{"compound": "CsAg2F3", "space_group": "Immm", "method": "r2SCAN+D3(BJ)-ATM+SOC", "enthalpy of formation [eV/atom]": -1.7}
{"compound": "ordered Rb0.6Na0.4I", "space_group": "Immm, orthorhombic", "method": "HISS", "remark": "doubtful", "harmonic mean of the directional hole effective masses [mₑ]": 1.099}
{"compound": "ordered BaCaSi0.5Ge0.5Te4", "space_group": "Pm, monoclinic", "method": "PBEsol", "remark": "doubtful: the gap is so narrow that the bands may be inverted", "m_e* [mₑ]": 0.33}
{"compound": "YNiSb", "space_group": "P6_3/mmc, hexagonal", "method": "PBEsol", "elastic modulus C44 [GPa]": 51.29, "ν_H": 0.314, "longitudinal wave velocity of the polycrystalline aggregate [km/s]": 4.598, "polycrystalline transverse sound velocity [km/s]": 2.394, "Debye temperature from elastic constants [K]": 292.1}
{"compound": "V2H", "space_group": "C222, orthorhombic", "method": "PBEsol", "ν_H": 0.390, "longitudinal wave velocity of the polycrystalline aggregate [km/s]": 6.645, "polycrystalline transverse sound velocity [km/s]": 2.818, "Debye temperature from elastic constants [K]": 448.0}
{"compound": "HfPtCuZn", "space_group": "F-43m, cubic", "system": "constrained to the TaPtCuZn lattice", "method": "r²SCAN", "lowest ω_opt(Γ) (< 0 if imaginary) [cm^-1]": 116.7}
{"compound": "K2MnCl4Br2", "space_group": "I4/mmm, tetragonal", "method": "RS-DDH", "largest on-site spin moment [μ_B]": 3.316}
{"compound": "ZrPd", "space_group": "P4/nmm, tetragonal", "method": "r2SCAN+SOC", "remark": "doubtful", "Fermi-surface average of v_F [10⁵ m/s]": 2.951}
{"compound": "La3PdAl3Si2", "space_group": "P-62m, hexagonal", "method": "HSE03", "cell volume per atom [Å³/atom]": 22}
{"compound": "CsAgPdO2", "space_group": "C2/m", "system": "on the lattice of CsKPdO2", "method": "r²SCAN", "remark": "doubtful: the gap is so narrow that the bands may be crossed or inverted", "calculated direct gap E_g,dir [eV]": 0.078}
{"compound": "TaV3Pt4Al4", "space_group": "P-43m", "method": "r²SCAN", "remark": "doubtful: the gap is so narrow that the bands may be inverted", "harmonic mean of the directional hole effective masses [mₑ]": 0.220}
{"compound": "diamond (C)", "system": "-1% [110] uniaxial strain", "method": "HSE06", "calculated direct gap E_g,dir [eV]": 6.802, "observed": "unstrained C (diamond, Fd-3m): smallest direct gap 7.12 eV (single crystal, 133 K, reflectance)"}
{"compound": "MoTaNbC3", "space_group": "P4mm, tetragonal", "method": "SOGGA", "cell volume per atom [Å³/atom]": 11}
{"compound": "Na2TiCrSe4", "space_group": "P2/m, monoclinic", "method": "r2SCAN+rVV10", "spin polarization around the Fermi energy [%]": 99.98, "largest on-site spin moment [μ_B]": 3.175}
{"compound": "RbAg3Te2", "space_group": "P-3m1, trigonal", "method": "WC", "remark": "doubtful: it relaxed to a cell whose proportions differ from the given one's by over 8%; without LO-TO splitting", "maximum zone-center phonon frequency (no LO-TO splitting) [cm^-1]": 239}
{"compound": "BaSrSnTe3", "space_group": "C2/m", "method": "HISS", "remark": "doubtful: it includes the strain energy of another functional's geometry", "ΔE_mix vs. P-3m1 Ba2SnTe3 and P-3m1 Sr2SnTe3 [meV per atom]": 0.975}
{"compound": "In2BiSbS4", "space_group": "P2/m, monoclinic", "method": "LDA", "remark": "without LO-TO splitting", "maximum zone-center phonon frequency (no LO-TO splitting) [cm^-1]": 214}
{"compound": "Cd4SSeTe2", "space_group": "P3m1", "method": "DD-r2SCANH", "calculated direct gap E_g,dir [eV]": 1.286}
{"compound": "Mg2AlNbO6", "space_group": "I4/m, tetragonal", "method": "MACE-MPA-0 (machine-learned potential)", "cell volume per atom [Å³/atom]": 11}
{"compound": "wurtzite BeO", "system": "+2% [1-100] uniaxial strain", "method": "r²SCAN", "calculated band-gap energy [eV]": 8.4, "observed": "unstrained BeO (wurtzite, P63mc): band gap 10.6 eV"}
{"compound": "BSi2As", "space_group": "I-42d, tetragonal", "method": "r²SCAN", "cell volume per atom [Å³/atom]": 16}
{"compound": "SrTa2O6", "space_group": "Pbam", "method": "r²SCAN", "calculated band-gap energy [eV]": 3.6, "observed": "SrTa2O6 (Pnma): band gap 4.4 eV (powder, diffuse-reflection absorption spectroscopy)"}
{"compound": "BaSbH", "space_group": "R3m, rhombohedral", "method": "LDA", "remark": "doubtful: the gap is so narrow that the bands may be crossed or inverted", "calculated direct gap E_g,dir [eV]": 0.794}
{"compound": "Na2RhO2F", "space_group": "P-3m1, trigonal", "method": "PET-OMat-S (machine-learned potential)", "lowest ω_opt(Γ) (< 0 if imaginary) [cm^-1]": 110.5, "direction-averaged lattice contribution to the thermal conductivity at 300 K [W m-1 K-1]": 16.41, "300 K lattice thermal conductivity (LTC) transverse to the c axis [W m-1 K-1]": 22.30, "c-axis κ_lat at 300 K [W m-1 K-1]": 4.635, "mean κ_lat of the monoisotopic crystal at T = 300 K [W m-1 K-1]": 16.42}
{"compound": "PtIr2Cu3", "space_group": "P-6m2, hexagonal", "method": "PBEsol", "bulk elastic modulus [GPa]": 253}
{"compound": "Zr2CuPdAl2", "space_group": "C2/m", "method": "HISS", "density of electronic states g(E) within roughly 0.2 eV on either side of the Fermi level [states/eV per atom]": 0.385, "spin polarization around the Fermi energy [%]": 4.48, "largest on-site spin moment [μ_B]": 0.794}
{"compound": "Ti3Cu", "space_group": "Fm-3m, cubic", "method": "PBEsol", "bulk elastic modulus [GPa]": 114}
{"compound": "Ca2MoInN", "space_group": "P4/mmm, tetragonal", "method": "HSE06", "bulk elastic modulus [GPa]": 64}
{"compound": "GaAl2PAs2", "space_group": "Immm, orthorhombic", "method": "HSE06", "density of electronic states g(E) within roughly 0.2 eV on either side of the Fermi level [states/eV per atom]": 0.320, "Hill shear modulus [GPa]": 44.76, "Hill-averaged Young's modulus [GPa]": 116.0, "ν_H": 0.296, "longitudinal wave velocity of the polycrystalline aggregate [km/s]": 5.693, "polycrystalline transverse sound velocity [km/s]": 3.064}
{"compound": "CaAgCdSi2", "space_group": "I-4m2, tetragonal", "method": "mBEEF", "cell volume per atom [Å³/atom]": 20}
{"compound": "AlPbO3", "space_group": "P-31m, trigonal", "method": "MACE-MPA-0 (machine-learned potential)", "bulk elastic modulus [GPa]": 29}
{"compound": "Y4ZnSi3", "space_group": "P4/mmm, tetragonal", "method": "BLYP", "density of electronic states g(E) within roughly 0.2 eV on either side of the Fermi level [states/eV per atom]": 0.822}